Calculated properties

Task: estimate the DFT (r2SCAN) result for TiGeSiO<sub>6</sub> in P2, #3 (-2% axial strain in the [010] direction) (remark: doubtful).
Answer: m<sub>h</sub>* (harmonic average over directions) 2.806 mₑ

Task: estimate the DFT (PBEsol) result for MgSn3 in Cmmm.
Answer: formation energy from the elements -0.08 eV per atom

Q: What does DFT (PBEsol) give for GeIn<sub>2</sub>S<sub>2</sub>Te<sub>2</sub> in I-4m2, #119?
A: The formation energy from the elements is -0.19 eV per atom.

Q: What does PET-OMat-S (machine-learned potential) give for AlB<sub>3</sub>N<sub>2</sub>As<sub>2</sub> in P3m1, #156 (pressurized to 1 GPa)?
A: The V/N is 11.4 Å^3/atom.

Q: What does DFT (PBE) give for TiNbVN3 in C2?
A: The theoretical E<sub>g</sub> is 0.00 eV.

Task: estimate the PET-OMAD-S (machine-learned potential) result for Al<sub>5</sub>P<sub>3</sub>AsSb in R3m, #160.
Answer: frequency of the lowest Γ-point optical mode (negative values denote imaginary frequencies) 46.38 cm^-1

Task: estimate the PET-OMat-S+D3(BJ) (machine-learned potential) result for yttrium scandium nitride (Y<sub>3</sub>Sc<sub>4</sub>N<sub>7</sub>) in C2/m, #12.
Answer: formation energy from the elements -2.00 eV per atom

Q: What does PW91 give for indium gallium aluminum nitride (In<sub>2</sub>GaAlN<sub>4</sub>) in Aem2, #39 (remark: doubtful: it includes the strain energy of another functional's geometry)?
A: The ΔE relative to the I-4 configuration is 8.010 meV atom⁻¹.

Task: estimate the DFT (PBE) result for Zn<sub>3</sub>SeTe<sub>2</sub> in P3m1, #156.
Answer: formation energy from the elements -0.52 eV per atom

Task: estimate the SevenNet-l3i5+D3(BJ) (machine-learned potential) result for ordered SnBr<sub>0.5</sub>I<sub>1.5</sub> in P3m1, #156.
Answer: elastic modulus C<sub>44</sub> 3.70 GPa and Hill-averaged Poisson ratio 0.336

Task: estimate the DFT (PBEsol) result for hcp zinc ((11-20) plane strained biaxially by +2.25%).
Answer: (11-20) out-of-plane strain -0.844 %

Task: estimate the EAM (force field) result for L12 Fe3Pt in Pm-3m (+2% biaxial strain in the (001) plane).
Answer: V/N 11.8 Å^3/atom
In the lab, unstrained Fe3Pt (Pm-3m) shows a volume of 14.49 Å³/atom (diffraction).

Task: estimate the DFT (PBE) result for ordered AgBr<sub>0.75</sub>Cl<sub>0.25</sub> in Pm-3m, #221.
Answer: formation energy from the elements -0.40 eV per atom

Q: What does PET-OMat-S (machine-learned potential) give for YScAlN3 in P3m1?
A: The formation energy from the elements is -1.52 eV per atom.

Task: estimate the MACE-MPA-0 (machine-learned potential) result for CaF2-type cobalt disilicide.
Answer: bulk modulus 194 GPa
As measured, CoSi2 (Fm-3m) has a bulk modulus of 158 GPa (298 K, 660 Å film on Si(100), from fitted C11 and C12, Brillouin scattering).

Q: What does SCAN give for MnFe4 in I4/mmm (-1% biaxial strain in the (001) plane)?
A: The theoretical E<sub>g</sub> is 0.00 eV.

Task: estimate the DFT (PBE) result for copper titanium sulfide (CuTiS<sub>2</sub>) in P-3m1, #164.
Answer: calculated density 4.747 g cm⁻³, nearest-neighbor distance averaged over all atoms 2.485 Å, a-axis lattice constant 3.468 Å, cell length c 5.894 Å and avg. NN distance at the Ti site (6 neighbors) 2.484 Å

Task: estimate the r²SCAN+SOC result for Mo<sub>2</sub>P<sub>3</sub>F<sub>3</sub> in Cmmm, #65 (pressurized to 3 GPa).
Answer: electronic DOS in a window of about ±0.2 eV centered on the Fermi energy 0.380 states/eV per atom

Task: estimate the DFT-LDA result for Si<sub>3</sub>C in P-3m1, #164.
Answer: electronic DOS in a window of about ±0.2 eV centered on the Fermi energy 0.276 states/eV per atom

Task: estimate the DFT (PBEsol) result for ruthenium nickel silicide (Ru<sub>3</sub>NiSi<sub>8</sub>) in Cmmm, #65 (pressurized to 5 GPa).
Answer: V/N 13.8 Å^3/atom

Q: What does DFT (PBE) give for intermetallic Li<sub>2</sub>AgAl in F-43m, #216?
A: The theoretical E<sub>g</sub> is 0.00 eV.

Task: estimate the DFT (r2SCAN) result for HfGeSi<sub>2</sub>O<sub>8</sub> in P3m1, #156.
Answer: theoretical E<sub>g</sub> 4.78 eV

Task: estimate the DFT (r2SCAN) result for germanium telluride in P6<sub>3</sub>/mmc, #194 (at the lattice parameters of SnTe).
Answer: theoretical E<sub>g</sub> 0.77 eV
Experimentally, unstrained GeTe (R3m) has an optical gap of 0.8 eV (crystalline, approximate absorption edge, probably Burstein-shifted above the true gap).

Q: What does GFN1-xTB (tight binding) give for β-tin in I4<sub>1</sub>/amd, #141 ((001) plane strained biaxially by -1%)?
A: The V/N is 21.8 Å^3/atom.
In experiments on unstrained Sn (I41/amd), the volume is 27.05 Å³/atom (diffraction).